crystal & space group & case & method & remark & result & experimental value \\
\hline
Cs2SnCl6 & I4/mmm & started as P4/mnc & PET-MAD-S 1.6 (machine-learned potential) & - & volume 31.9 Å³/atom & Cs2SnCl6 (Fm-3m): volume = 30.77 Å³/atom (diffraction) \\
lead tin telluride PbSnTe₂ & No. 47 & - & AM05+SOC & doubtful: it includes the strain energy of another functional's geometry & energy relative to the Pmm2 order 0.671 meV/atom & - \\
B19 PtTi & - & - & r2SCAN & - & density of states within about 0.2 eV of the Fermi level 0.862 states/eV per atom; mean Fermi velocity 3.667 10⁵ m/s & - \\
ordered Cs₁.₅K₁.₅P & No. 166 & - & PBEsol & - & computed band gap 0.00 eV & - \\